Task: estimate the PBE+U result for AgFe5O8 (Pmna).
Answer: average volume per atom 11.5 Å3/atom

Task: estimate the PET-OMAD-S (machine-learned potential) result for In2GaAs3 (P3m1).
Answer: average volume per atom 26.4 Å3/atom

Task: estimate the DFT-LDA result for Hg2Zn2S3Se (P3m1) (+2.4% biaxial strain in the (11-20) plane).
Answer: average volume per atom 23.0 Å3/atom

Q: What does GGA-PBE give for In2CS (P3m1)?
A: The average volume per atom is 21.4 Å3/atom.

Task: estimate the SevenNet-l3i5 (machine-learned potential) result for CrB-type CaSi (uniaxial [010] strain of -1%).
Answer: average volume per atom 23.7 Å3/atom
In experiments on unstrained CaSi (Cmcm), the volume is 24.22 Å³/atom (diffraction).

Task: estimate the GGA-PBE result for ordered AlAs0.5Sb0.5 (P-4m2) (biaxial ε_∥ = -1%, (001) plane).
Answer: average volume per atom 26.5 Å3/atom

Task: estimate the PBE+D4 result for As2Se3 (C2/m).
Answer: average volume per atom 23.1 Å3/atom
Experimentally, it has a volume of 23.13 Å³/atom (diffraction).

Q: What does GGA-PBE give for TaSiC2 (P-4m2)?
A: The average volume per atom is 12.5 Å3/atom.

Q: What does MACE-MPA-0 (machine-learned potential) give for PtPdAu2 (P2/m)?
A: The average volume per atom is 16.6 Å3/atom.

Task: estimate the SevenNet-l3i5 (machine-learned potential) result for β-Fe2PO5 (at p = 10 GPa).
Answer: average volume per atom 10.9 Å3/atom
When Fe2PO5 (I41/amd) at ambient pressure is measured, the volume is 11.13 Å³/atom (17 K, diffraction).

Task: estimate the r2SCAN meta-GGA result for ordered Cd0.375Hg0.375Zn0.25Se (Cmm2) (biaxial ε_∥ = +1.6%, (001) plane).
Answer: average volume per atom 27.7 Å3/atom

Task: estimate the PET-OMAD-S+D3(BJ) (machine-learned potential) result for ordered Ga0.5Al0.5Se0.75S0.25 (P3m1) (at p = 3 GPa).
Answer: average volume per atom 21.0 Å3/atom